Computed values

Ti₃Nb₂W₂N₇ in P3m1, Pb-on-W substitution (Pb_W) (site 2 of 2), 25% Pb substitution / SOGGA / density of states within about 0.4 eV of the Fermi level: 0.394 states/eV per atom
AgGa₄Al₃ in P1̄ / DFT-PBEsol / density of states within about 0.4 eV of the Fermi level: 0.393 states/eV per atom
SrIr2SnSb in P4/nmm / rSCAN / density of states within about 0.4 eV of the Fermi level: 0.555 states/eV per atom
L11 PtCu in R-3m, Ge substituting for Pt, 1 in 16 / DFT-HSE06 / density of states within about 0.4 eV of the Fermi level: 0.361 states/eV per atom
Ru6RhAl7 in P4/mmm / HISS / density of states within about 0.4 eV of the Fermi level: 0.479 states/eV per atom / shear modulus (Hill average): 135.5 GPa / Young's modulus (Hill average): 340.7 GPa / elastic constant C11: 411.0 GPa / elastic constant C12: 141.4 GPa / elastic constant C13: 146.6 GPa
Sc₅HfN₆ in C2/m / optPBE-vdW / density of states within about 0.4 eV of the Fermi level: 0.130 states/eV per atom
Hf₂TaSnS₈ in P3m1, neutral Sn-on-Hf antisite defect (Sn_Hf) (site 1 of 2), 48-site supercell / r²SCAN+D3(BJ) (remark: doubtful: the average over energy may be far from the value at the Fermi level itself, and can even change the other way) / density of states within about 0.4 eV of the Fermi level: 0.175 states/eV per atom
Mn₃Sn in P6₃/mmc / AM05 / density of states within about 0.4 eV of the Fermi level: 1.329 states/eV per atom / spin polarisation near the Fermi level: 31.58 % / largest spin moment on one atom: 1.638 μB [measured: ordered moment = 3 μB (for Mn, by neutron diffraction)]
La₃Co₂Sn₇ in P2/m, neutral Sn vacancy defect (Vac_Sn) (site 1 of 4), 24-site supercell / r²SCAN+rVV10 / density of states within about 0.4 eV of the Fermi level: 0.616 states/eV per atom
ordered TaW₁.₅Mo₀.₅N₃ in P3m1, neutral N vacancy defect (Vac_N) (next to 4 W), 48-site supercell / r²SCAN+SOC / density of states within about 0.4 eV of the Fermi level: 0.527 states/eV per atom
θ-Al2Cu in I4/mcm, Zr substituting for Al, 6.25% Zr / DFT-PBEsol / density of states within about 0.4 eV of the Fermi level: 0.316 states/eV per atom
Hf3Te2 in I4/mmm, B substituting for Te, 10% B / rev-vdW-DF2 / density of states within about 0.4 eV of the Fermi level: 0.627 states/eV per atom
TaFe in Pm3̄m, neutral Fe-on-Ta antisite defect (Fe_Ta), 32-site supercell / DFT-PBEsol / density of states within about 0.4 eV of the Fermi level: 0.823 states/eV per atom / spin polarisation near the Fermi level: 47.60 % / net spin moment of the cell: 17.13 μB / largest spin moment on one atom: 2.781 μB
Ba₈Bi₅Se in I4̄, neutral Ba self-interstitial (Baᵢ), 28-site supercell / DFT-PBEsol / density of states within about 0.4 eV of the Fermi level: 0.080 states/eV per atom
La2Ag3Cu2 in C2/m / DFT-HSE06 / density of states within about 0.4 eV of the Fermi level: 0.507 states/eV per atom
gallium-III / r²SCAN-L / density of states within about 0.4 eV of the Fermi level: 0.390 states/eV per atom
TiMo₂NbSe₈ in Pmm2 / DFT (LDA) / density of states within about 0.4 eV of the Fermi level: 0.617 states/eV per atom
IrCuAl₂ in Cmme, Ge-on-Al substitution (Ge_Al) (14-fold site), 1 in every 24 substituted / DFT-HSE06 / density of states within about 0.4 eV of the Fermi level: 0.120 states/eV per atom
La₃Pd₂CuAl₃ in P31m, Zr-on-La substitution (Zr_La), 1 in every 9 substituted / DFT-r2SCAN / density of states within about 0.4 eV of the Fermi level: 0.510 states/eV per atom
Zr2TaNbTe8 in P-3m1, Se substituting for Te (site 1 of 4), 1 in 24 / HSEsol / density of states within about 0.4 eV of the Fermi level: 0.398 states/eV per atom
ordered Mg₀.₂₅Zn₀.₇₅Pt in I4/mmm, Sn-on-Zn substitution (Sn_Zn) (next to 4 Mg and 8 Pt), 1 in every 15 substituted / DFT-r2SCAN (remark: doubtful) / density of states within about 0.4 eV of the Fermi level: 0.226 states/eV per atom
Mg₄Y₅Ag in P4/mmm, La-on-Y substitution (La_Y) (site 3 of 3), 1 in every 20 substituted / DFT-r2SCAN / density of states within about 0.4 eV of the Fermi level: 0.933 states/eV per atom
HfPt4In in P21/m / HISS / density of states within about 0.4 eV of the Fermi level: 0.230 states/eV per atom
Ru₃CoAl₄ in P4/mmm / DFT-PBEsol / density of states within about 0.4 eV of the Fermi level: 0.695 states/eV per atom
OsTlOCl₄, N-on-O substitution (N_O) in a sheet, 1 in every 4 substituted / DFT-HSE06 / density of states within about 0.4 eV of the Fermi level: 0.322 states/eV per atom
Nb14WRh in Cmmm, neutral He interstitial, 32-atom cell / optPBE-vdW / density of states within about 0.4 eV of the Fermi level: 0.972 states/eV per atom
YIn₃N₄ in Pm3̄m, C-on-N substitution (C_N) (next to 6 In), 25% C substitution / DFT-PBEsol / density of states within about 0.4 eV of the Fermi level: 0.390 states/eV per atom
Ag₈Al in I4/mmm / PBEsol+D3(BJ) / density of states within about 0.4 eV of the Fermi level: 0.282 states/eV per atom
Ca₂Ru₃O₁₀ in C2/m / DFT-PBEsol / density of states within about 0.4 eV of the Fermi level: 0.592 states/eV per atom
Mo₂SnSe₆ in Cm, neutral Sn-on-Mo antisite defect (Sn_Mo) (site 2 of 2), 27-site supercell / DFT-HSE06 (remark: doubtful: the cells may differ in a second way, such as a distortion that only some of them made, so their differences needn't come from the stated change) / density of states within about 0.4 eV of the Fermi level: 0.088 states/eV per atom
Ti₅Ga₂N₃ in R3̄m, Hf-on-Ti substitution (Hf_Ti) (site 1 of 3), 20% Hf substitution / DFT-PBEsol / density of states within about 0.4 eV of the Fermi level: 0.451 states/eV per atom
Ca₃InNSb₂ in Immm, Ge-on-Sb substitution (Ge_Sb), 1 in every 10 substituted / DFT-PBEsol / density of states within about 0.4 eV of the Fermi level: 0.270 states/eV per atom